formula & symmetry & method & remark & volume [Å³/atom] & measured \\
\hline
Cd4MnSe4Te & I-4 & HSE06 & - & 30 & - \\
VWFe4 & F-43m & BEEF-vdW & doubtful & 12 & - \\
γ-Ti3O5 & - & PET-MAD-S 1.6 (machine-learned potential) & - & 11 & volume = 10.68 Å³/atom (300 K, diffraction) \\
TaV2MoO6 & R3 & r2SCAN & - & 11 & - \\